Computed values

Within DFT-HSE06, Ta2CrCo (space group Fm-3m) (on the lattice of Ta2CrRu) is found to have a computed band gap of 0.00 eV.
Within M08-SO, F6MgTl2Zn (space group Fm-3m, #225) is found to have a computed band gap of 7.46 eV.
MgTe (magnesium telluride) (space group F-43m, #216) was studied in DFT-HSE06, where its computed band gap equals 3.25 eV. Measurements on MgTe (F-43m) find a band gap of 3.5 eV (quoted in the Experimental column of Table 1).
CaSb (space group P63/mmc, #194) was studied in DFT-r2SCAN, where its computed band gap equals 0.00 eV.